At the r2SCANh level, B1 magnesium monosulfide shows a theoretical direct band gap of 5.24 eV, a density of 2.66 g/cc and an energy relative to the most stable decomposition products of -853 meV atom⁻¹. Experiment gives it a density of 2.68 g/cm³ (pycnometry).
According to r²SCAN, Cl<sub>7</sub>Cs<sub>3</sub>Sr<sub>2</sub> (I4/mmm) has a net magnetization of 0.00 μB per atom.
At the r2SCAN+rVV10 level, Mn<sub>2</sub>NiO<sub>6</sub>V (R3) (remark: the magnetic order is undecided) shows a maximum on-site magnetic moment of 3.78 μB, a J<sub>s</sub> of 0.60 T and an energy of the lowest non-ferromagnetic order relative to the ferromagnetic state of -36.9 meV per magnetic atom.
According to HSE, LuO<sub>3</sub>Yb (R3c) has a theoretical direct band gap of 4.96 eV.
According to HSE, AgBiCs<sub>2</sub>F<sub>6</sub> (Fm-3m) has a volume of 21.2 Å³/atom.
According to GGA-PBE, Cs2SiTe3 (C2/m) has a density of 3.89 g/cc, an energy relative to the most stable decomposition products of -6 meV atom⁻¹ and a cohesive energy of 2.92 eV atom⁻¹.
At the r²SCAN level, trilithium vanadate (P6<sub>3</sub>mc) shows a theoretical band gap of 4.48 eV. In experiments on Li3VO4 (Pmn21), the optical gap is 3.87 eV (single crystal, UV-visible transmission edge).
According to r2SCAN+rVV10, Li2AgVO4 (I-42m) has a theoretical hydrostatic band-gap deformation potential (∂E<sub>g</sub>/∂ ln V) of 1.11 eV, a hydrostatic pressure coefficient of E<sub>g</sub> of -16.7 meV per GPa and a theoretical dE_g^dir/d ln V of 2.44 eV.
At the r²SCAN level, B<sub>3</sub>LaRh<sub>2</sub> (P6/mmm) shows a volume of 13.1 Å³/atom.
According to r²SCAN, Al<sub>3</sub>CoLa (I4mm) (spin polarization neglected) has a volume of 19.2 Å³/atom.
At the r²SCAN level, C<sub>6</sub>CuLi<sub>5</sub>N<sub>6</sub> (P31m) shows a heat of formation of -0.27 eV atom⁻¹.
At the r2SCAN+U+rVV10 level, BrClMn (Pmn2<sub>1</sub>) shows a density of 3.88 g/cc.